DFT results

At the HSE level, hexagonal Lu<sub>2</sub>O<sub>2</sub>Se (11-20) (No. 194) (5.6 Å film) shows a calculated smallest direct gap of 2.960 eV.

According to HSE06+D3(BJ), a sheet of AsP (P21/m) (2 layers) has a calculated smallest direct gap of 1.734 eV. In experiments on bulk P0.5As0.5 (alloy, Cmce), the band gap is 0.26 eV (absorption edge from polarised infrared reflection).

At the HSE level, orthorhombic ordered Si<sub>0.5</sub>Ge<sub>0.25</sub>Sn<sub>0.25</sub> (010) (No. 42) (4.8 Å film, hydrogen-capped) shows a calculated smallest direct gap of 2.503 eV.

At the SCAN+rVV10 level, trigonal ordered AlP<sub>0.25</sub>As<sub>0.75</sub> (11-20) (No. 156) (7.9 Å film) shows a calculated smallest direct gap of 2.060 eV.